Simulation summary

formula & space group & case & method & calculated energy band gap [eV] & experiment \\
\hline
monoclinic Ba$_{2}$PbGe & C2, monoclinic & - & LDA & 0.00 & - \\
ZnAlAsS & R3m & - & HSE06 & 2.29 & - \\
trigonal TeP$_{2}$O$_{6}$F$_{2}$ & P$\bar{3}$, trigonal & (0001) plane strained biaxially by -1% & r²SCANh & 5.12 & - \\
tetragonal LaCo$_{2}$Ge$_{2}$ & I4/mmm, tetragonal & constrained to the LaAu$_{2}$Ge$_{2}$ lattice & r2SCAN & 0.00 & - \\
Zn5S2SeTe2 & Cm & - & DD-RSH-CAM+SOC & 2.33 & - \\
tetragonal Ba$_{2}$Lu$_{2}$O$_{5}$ & P4/mmm, tetragonal & under 12 GPa pressure & DSH+SOC & 4.75 & - \\
In4GaAs3Sb2 & R3m & at 3 GPa & AM05 & 0.00 & - \\
rhombohedral Hg$_{4}$Cd$_{3}$Se$_{2}$Te$_{5}$ & R3m, rhombohedral & constrained to the Hg$_{4}$Zn$_{3}$Se$_{2}$Te$_{5}$ lattice & HSE06 & 0.21 & - \\
trigonal sulfur & P3$_{2}$21, trigonal & uniaxial [0001] strain of +0.75% & HSE06+D3 & 3.36 & unstrained S (Fddd): band gap = 2.6 eV (300 K) \\
monoclinic Zn$_{6}$S$_{5}$Te & Cm, monoclinic & uniaxial [010] strain of +1% & HSE06 & 1.88 & - \\
monoclinic Sr$_{4}$ZnCdP$_{2}$As$_{2}$ & Pm, monoclinic & - & PBEsol & 0.34 & - \\
monoclinic ZnCdSSe & Cm, monoclinic & under 1 GPa pressure & MS-PBEl & 1.46 & Cd0.5Zn0.5S0.5Se0.5 (wurtzite, P63mc): band gap = 2.45 eV (film, 300 K, optical transmission) \\